DFT-HSE06 predicts that Au4HfMg3(110) surface in P4/mmm (4.6 Å thick film) (remark: doubtful: it includes the strain energy of another functional's geometry) has a surface formation energy of 1.1 J/m². DFT (LDA) predicts that AsTeS2 in P1 has a theoretical widest DOS gap near the Fermi level EF of 0.817 eV and a theoretical gap between the highest occupied and lowest unoccupied levels of 0.817 eV. In experiments on ScCuO2 (R-3m), the optical gap is 3.88 eV (3-layer polytype, powder, UV-vis absorption spectra). DFT (LDA) gives delafossite ScCuO2 in R-3m a theoretical widest DOS gap near the Fermi level EF of 2.224 eV and a theoretical gap between the highest occupied and lowest unoccupied levels of 2.224 eV. PET-OMat-S (machine-learned potential) gives a neutral Ti vacancy (11-fold site) in Ni4Ti5P4 in P-1 (26-atom simulation cell, with respect to the elemental phases) a formation enthalpy of 3.2 eV. r2SCAN+rVV10 predicts that a neutral La vacancy in LaNaSe2 in R-3m (periodic cell with 52 atoms) has a total spin moment per cell of 3 μ_B and a maximum spin magnetic moment on a single atom of 0.357 μ_B. mBEEF predicts that Nb3Ti2N5(100) surface in C2/m (10.2 Å thick film) (remark: doubtful: it includes the strain energy of another functional's geometry) has a surface formation energy of 1.4 J/m². DFT-PBEsol predicts that an Ag substitutional on In in InRh2Si in P4/mmm (1 out of 8) has a density of electronic states g(E) within roughly 0.4 eV on either side of the Fermi level of 0.313 states/eV per atom. DFT-PBEsol gives a freestanding sheet of CuNiC4N4 a theoretical widest DOS gap near the Fermi level EF of 1.350 eV and a theoretical gap between the highest occupied and lowest unoccupied levels of 0.852 eV. DFT-HSE06 predicts that LaBa4O5(100) surface in I4 (4.3 Å thick film) (remark: doubtful: it includes the strain energy of another functional's geometry) has a surface formation energy of 0.5 J/m². rVV10 gives Au substituting for Ni in O1-NiO2 in P-3m1 (1 in 9) a theoretical widest DOS gap near the Fermi level EF of 0.647 eV and a theoretical gap between the highest occupied and lowest unoccupied levels of 0.000 eV. PET-OMat-S (machine-learned potential) predicts that CuPSe in Pnma has a heat of formation of -0.1 eV per atom. DFT-r2SCAN gives a neutral Rb vacancy (site 2 of 2) in MgRbCl3 in P63/mmc (40-atom simulation cell, with respect to the elemental phases) a formation enthalpy of 6.0 eV. DFT-PBEsol predicts that PbRa2TeO6 in Fm-3m has a theoretical direct band gap of 2.708 eV. HSE12s gives the (001) surface of CaSnF6 in Fm-3m (12.7 Å film) a theoretical Eg of 7.9 eV. r2SCAN+D3(BJ) predicts that neutral O at an interstitial site in AgFr2SbCl6 in Fm-3m (periodic cell with 30 atoms) has a total spin moment per cell of 2 μ_B and a maximum spin magnetic moment on a single atom of 1.651 μ_B. DFT (LDA) gives La5SnTe4 in I4/m a density of electronic states g(E) within roughly 0.2 eV on either side of the Fermi level of 0.519 states/eV per atom. DFT-r2SCAN gives NbTi in I4/mmm an a-axis lattice constant of 4.653 Å, a cell length c of 12.97 Å, a theoretical density of 6.660 g/cm3, a mean nearest-neighbour distance of 2.816 Å and a shortest interatomic distance d_min of 2.796 Å. vdW-DF-C09 predicts that PdIrHfSc(110) surface in F-43m (11.5 Å thick film) has a work function Φ of 3.5 eV. DFT-PBEsol predicts that the (100) surface of Ti3Au4Al in I4/mmm (8.8 Å film) has a mean nearest-neighbour distance of 2.674 Å, a film thickness (nucleus to nucleus) of 6.790 Å and a shortest interatomic distance d_min of 2.615 Å. DFT (LDA) predicts that an As substitutional on O in pyrite-type SnO2 (1 out of 16) (remark: doubtful: it includes the strain energy of another functional's geometry) has a substitution energy E_sub of 7.1 eV. r2SCAN+SOC gives neutral antisite Zr on the Nb sublattice in NbZr2 in P4/nmm (24-site supercell, μ_Nb at the Nb-rich limit) (remark: doubtful: it includes the strain energy of another functional's geometry) a formation enthalpy of 0.2 eV. DFT-r2SCAN predicts that a neutral Mo vacancy (site 2 of 4) in Mo15Ta in Pm-3m (periodic cell with 32 atoms) has an average displacement of first-nearest-neighbor atoms away from the defect site of -0.015 Å and a maximum host-atom displacement of 0.035 Å. r2SCAN+D4 gives Zn2MgTe3(100) surface in I-4m2 (6.5 Å thick film) a surface formation energy of 0.4 J/m². r2SCAN-L gives Sn2CaBr6 in C2/m (remark: doubtful) a hole effective mass mh* harmonically averaged over directions of 0.954 m₀. DFT-HSE06 gives neutral antisite Pd on the Ga sublattice in GaPdRhBa2 in P4/nmm (periodic cell with 30 atoms) a density of electronic states g(E) within roughly 0.4 eV on either side of the Fermi level of 0.399 states/eV per atom. DFT-r2SCAN gives CdPb4TeS4 in Immm a theoretical Eg of 0.6 eV. TM gives neutral antisite Al on the In sublattice in AlInBeSe4 in I-4 (periodic cell with 56 atoms) a theoretical widest DOS gap near the Fermi level EF of 1.895 eV and a theoretical gap between the highest occupied and lowest unoccupied levels of 1.895 eV. HISS+SOC gives PdIrGe2(100) surface in Pmn21 (3.6 Å thick film) (remark: doubtful: it includes the strain energy of another functional's geometry) a surface formation energy of 1.3 J/m². DFT-HSE06 predicts that Ta25Ca2C27 in I4/mmm (middle pair) has a density of electronic states g(E) within roughly 0.4 eV on either side of the Fermi level of 0.249 states/eV per atom. SOGGA gives Co substituting for Cu in 3R β-CuCNS in R3m (12.5% Co) a total spin moment per cell of 1.999 μ_B and a maximum spin magnetic moment on a single atom of 1.564 μ_B. r2SCAN+SOC gives Zr3Hf in Pmm2 a density of electronic states g(E) within roughly 0.4 eV on either side of the Fermi level of 0.973 states/eV per atom. In the lab, Lu4Ba3O9 (R3) shows a volume of 16.24 Å³/atom (diffraction). SevenNet-l3i5 (machine-learned potential) gives Lu4Ba3O9 in R32 a mean atomic volume of 16 Å³ per atom.